Benchmark for Re2O7 (P212121)

### Cohesive energy
| source | value | notes |
|---|---|---|
| measured | 5.2299 eV per atom | rhombic, 0 K |
| r2SCAN+rVV10 | 5.64 eV/atom | calculated |
| DFT (r2SCAN) | 5.53 eV/atom | calculated |

### Density
| source | value | notes |
|---|---|---|
| measured | 6.103 g/cm³ | 298 K |
| measured | 6.1 g/cm³ | 298 K |
| measured | 6.14 g/cm³ | - |
| r2SCAN+rVV10 | 6.46 g/cm³ | calculated |
| DFT (r2SCAN) | 6.08 g/cm³ | calculated |

### Formation energy
| source | value | notes |
|---|---|---|
| measured | -1240.1 kJ/mol, or -1.4281 eV/atom | formation enthalpy, 298 K |
| measured | -1245 kJ/mol, or -1.434 eV/atom | formation enthalpy, 298 K |
| measured | -1272.8 kJ/mol, or -1.4657 eV/atom | formation enthalpy, 298 K |
| DFT (LDA) | -1.763 eV/atom | calculated |
| vdW-DF2 | -1.863 eV/atom | calculated |
| r2SCAN+rVV10 | -1.647 eV/atom | calculated |
| vdW-DF-cx | -1.556 eV/atom | calculated |
| r2SCANh | -1.581 eV/atom | calculated |
| BEEF-vdW | -1.571 eV/atom | calculated |
| PET-MAD (a learned potential that was trained on r2SCAN), at its own relaxed structure and not DFT's | -1.632 eV/atom | calculated |
| DFT (r2SCAN) | -1.64 eV/atom | calculated |
| DFT (PBEsol) | -1.556 eV/atom | calculated |
| r2SCAN+rVV10, corrected for spin-orbit coupling | -1.629 eV/atom | calculated |
| vdW-DF3-opt2 | -1.644 eV/atom | calculated |
| PET-OMATPES (a learned potential that was trained on r2SCAN), at its own relaxed structure and not DFT's | -1.512 eV/atom | calculated |
| r2SCAN, corrected for spin-orbit coupling | -1.622 eV/atom | calculated |
| rev-vdW-DF2 | -1.617 eV/atom | calculated |

### Volume
| source | value | notes |
|---|---|---|
| measured | 14.38 Å³/atom | diffraction |
| HSEsol | 14.93 Å³/atom | calculated |
| DFT (r2SCAN) | 14.7 Å³/atom | calculated |
| rVV10 | 14.49 Å³/atom | calculated |
| vdW-DF2 | 15.6 Å³/atom | calculated |
| DFT (LDA) | 13.11 Å³/atom | calculated |
| vdW-DF3-opt2 | 14.31 Å³/atom | calculated |
| PET-MAD (a learned potential that was trained on r2SCAN), at its own relaxed structure and not DFT's | 14.78 Å³/atom | calculated |
| r2SCANh | 14.67 Å³/atom | calculated |
| PET-OMat (a learned potential that was trained on PBE), at its own relaxed structure and not DFT's | 16.59 Å³/atom | calculated |
| vdW-DF-cx | 14.82 Å³/atom | calculated |
| r2SCAN0 | 14.61 Å³/atom | calculated |
| DFT (PBEsol) | 15.18 Å³/atom | calculated |
| r2SCAN+D4 | 14.17 Å³/atom | calculated |
| BEEF-vdW | 16.34 Å³/atom | calculated |